Simulation summary

PBEsol predicts that monoclinic Ge1 N8 Si2 Sn3 in Pm, no. 6 (remark: doubtful) has a hole mass (harmonic mean over directions) of 1.942 m_e. Measurements on unstrained SnS2 (hexagonal, P-3m1) find a band gap of 2.22 eV (300 K). PBEsol gives 2H-tin disulfide in P3̄m1, no. 164 (+4.5% shear, axes [112̄0] and [11̄00]) a calculated band gap of 0.91 eV. revPBE predicts that trigonal Hf1 N2 V1 in P3̄m1, no. 164 (remark: doubtful: it includes the strain energy of another functional's geometry) has a formation energy of -1.13 eV per atom. Measurements on KI (Fm-3m) find a shear modulus of 6.21 GPa, a Young's modulus of 14 GPa, a C11 of 27 GPa (single crystal, 298 K), a C12 of 4.5 GPa (cubic, single crystal, 300 K) and a C44 of 3.64 GPa (cubic, single crystal, 300 K). LDA predicts that NaCl-type potassium iodide has a shear modulus (Hill average) of 7.48 GPa, a Young's modulus (Hill average) of 19.53 GPa, an elastic constant C11 of 42.24 GPa, an elastic constant C12 of 3.86 GPa and an elastic constant C44 of 3.50 GPa. PBE predicts that monoclinic Co3 Ir2 Ni1 in C2/m, no. 12 (remark: doubtful: it includes the strain energy of another functional's geometry) has a formation energy of 0.06 eV per atom. When SnSe (Fm-3m) is measured, the volume is 27.27 Å³/atom (diffraction). r²SCAN predicts that rocksalt tin selenide has a volume of 27.1 Å³ per atom. rev-vdW-DF2 gives WCrS2Se2 in P3m1 (+2.25% shear strain between [11-20] and [0001]) an energy relative to the unstrained cell of 0.479 meV/atom and a shear stress of 0.352 GPa. PBEsol predicts that monoclinic Hf1 O6 Si1 Sn1 in P2, no. 3 has a shortest distance from Si to its first shell of neighbours of 1.626 Å and a longest distance from Si to its first shell of neighbours of 1.626 Å. r²SCAN predicts that cubic Mn2 S7 Y2 in Fd3̄m, no. 227 (magnetic ordering: ferromagnetic) (remark: doubtful: it includes the strain energy of another functional's geometry) has a formation energy of -1.41 eV per atom. Measurements on Si (Fd-3m) find a bulk modulus of 98.8 GPa (isothermal). CHGNet 0.3.0 (machine-learned potential) gives Si (silicon) a bulk modulus of 70 GPa. PBE predicts that trigonal Cd1 Hg1 S3 Zn1 in P3m1, no. 156 ((0001)-plane biaxial strain: +2%, cell clamped out of plane) has a mean distance to the nearest neighbour of 2.494 Å, a shortest distance from Zn to its first shell of neighbours of 2.362 Å and a longest distance from Zn to its first shell of neighbours of 2.501 Å. PBEsol gives monoclinic Ge1 Pd1 Pt3 Si3 in Pm, no. 6 (P = 16 GPa) a density of states within about 0.2 eV of the Fermi level of 0.219 states/eV per atom. LDA+SOC gives rammelsbergite (nickel diarsenide) in Pnnm, no. 58 ((001)-plane biaxial strain: +1.6%, cell clamped out of plane) a density of states within about 0.2 eV of the Fermi level of 0.420 states/eV per atom. PBEsol gives monoclinic Ga3 In1 N4 in Pm, no. 6 a volume of 12.3 Å³ per atom. PET-OMAD-S (machine-learned potential) gives orthorhombic O6 Si2 Zr1 in C222, no. 21 (P = 2 GPa) a volume of 16.8 Å³ per atom. When unstrained GaSe (P63/mmc) is measured, the band gap is 2.0 eV. PBE gives β-gallium selenide (under biaxial strain of -2.25% in the (0001) plane) a calculated band gap of 1.18 eV.